Computed values

With the study of a defect (r2SCAN+rVV10, against HSE06's band edges), we obtain for Ru_Se in NbSe2Cl2 (P-1, triclinic) a defect formation energy at mid-gap under the most favorable growth conditions of 3.69 eV.

Calculations on β-LiAsSe2 with QSGW with the vertex yield a quasiparticle band gap from QSGW including vertex corrections of 1.57 eV and a lowest direct QP bandgap (QSGW incl. vertex correction) of 1.64 eV. In the lab, it shows a band gap of 1.11 eV (powder) and a band gap of 1.06 eV (powder).